manganese chromite (space group F4̄3m); AM05; highest spin magnetic moment among all atomic sites 4.416 μB
tetragonal scheelite bismuth vanadate, (001) face, 11.6 Å thick film; DFT-PBEsol; mean nearest-neighbour (NN) spacing 1.818 Å; slab thickness between the outermost nuclei 10.41 Å; closest atom–atom distance 1.658 Å
TiMo3CN3 (space group P3m1), neutral Mo vacancy (site 2 of 3), 32-atom cell; DFT-PBEsol; density of states N(E) averaged over approximately EF ± 0.4 eV 0.419 states/eV per atom
MgO (space group Fm-3m); rigid-ion Morse (force field); volume 9.5 Å3/atom; vs observed: volume 9.34 Å³/atom (300 K, diffraction)
ordered In₀.₅Ga₀.₅Sb (space group P3m1), (112̄0) face, 4.5 Å thick film; SevenNet-l3i5 (machine-learned potential); specific surface energy 0.29 J/m²
TiNbSi₄ (space group Amm2), (010) face, 7.0 Å thick film; DFT-PBEsol; work function φ 4.61 eV
β-germanium nitride (space group P6₃/m), (0001) face, 7.7 Å thick film; DFT (LDA); IP 6.07 eV
InSbSeTe₂, 2D slab; PBEsol+D3; CBM depth below vacuum 4.73 eV
NbMoS₄ (space group Cm), 2D slab, 1L; DFT-PBE; work function φ 5.98 eV
Ba₃Al₂Si₂ (space group Immm), (010) face, 10.0 Å thick film; DFT-r2SCAN; density of states N(E) averaged over approximately EF ± 0.2 eV 0.629 states/eV per atom
VCr2SeSTe4, sheet; DFT-r2SCAN (remark: not the ground state); theoretical energy gap 0.00 eV
barium zirconate (space group I4/mcm), N atom occupying an O lattice site (NO) (6-fold site), with 16.7% nitrogen; PBE0; theoretical widest DOS gap near the Fermi level EF 2.064 eV; theoretical HOMO-LUMO gap 0.000 eV; net spin magnetisation per cell 1 μB; highest spin magnetic moment among all atomic sites 0.615 μB; vs observed: undoped BaZrO3 (cubic perovskite, Pm-3m): band gap 4.8 eV (powder, UV-visible spectroscopy)